According to MS-PBEl, LaMgAuAg (R3m) has a volume of 23.6 Å^3/atom. According to DFT-HSE06, Ca2CN2I2 (C2/m) has a calculated bandgap of 5.02 eV. According to DFT-HSE06, HgZn4STe4 (R3m) (uniaxially strained by -0.5% along [1-100]) has a calculated bandgap of 0.68 eV. At the DFT-r2SCAN level, Na2HOBr (P21/m) shows a volume of 16.6 Å^3/atom. At the r2SCAN+rVV10 level, Zr2GeSnO8 (I-4) shows a volume of 10.9 Å^3/atom. According to BLYP, SrBiAsO6 (P312) ((0001)-plane biaxial strain: +1.2%) has a volume of 15.6 Å^3/atom. According to DFT-r2SCAN, KNa2VSe4 (I-42m) has a volume of 29.4 Å^3/atom. At the HISS level, MgMn4Se2Te3 (I-4m2) shows a total magnetic moment per atom of 2.00 μ_B/atom. At the DFT-r2SCAN level, Ti2TaAl3 (Cmmm) shows a λ of 0.447 and an electron mean free path at room temperature of 7.025 nm. According to DFT (LDA), B2 NiMn (Pm-3m) has a volume of 11.4 Å^3/atom. As measured, it has a volume of 13.23 Å³/atom (diffraction). At the DFT-PBEsol level, MoGe2C3 (P3m1) shows a bulk modulus of 196 GPa. According to DFT-PBEsol, Ca6Mg2N (Fm-3m) has a bulk modulus of 29 GPa. At the B3PW91 level, Ga2Sb2Te5Se (Cm) shows a calculated bandgap of 1.44 eV. At the DFT-r2SCAN level, AuCu3In2 (Amm2) shows a D(E) averaged from about 0.2 eV below to about 0.2 eV above E_F of 0.218 states/eV per atom, a direction-averaged Drude plasma frequency of 7.751 eV and a ρ × λ (directional average) of 10.44 10⁻¹⁶ Ω m². At the HSE06+BSE level, PNO (I212121) (+0.8% uniaxial strain along [100]) shows a binding energy of the lowest zero-momentum exciton of 0.998 eV, a spectral position of the lowest-energy bright exciton of 6.225 eV and a n(589 nm) with excitonic effects of 1.855. At the DFT-r2SCAN level, Sr4SnGeO8 (C2/m) shows a m_e* of 0.38 m_0.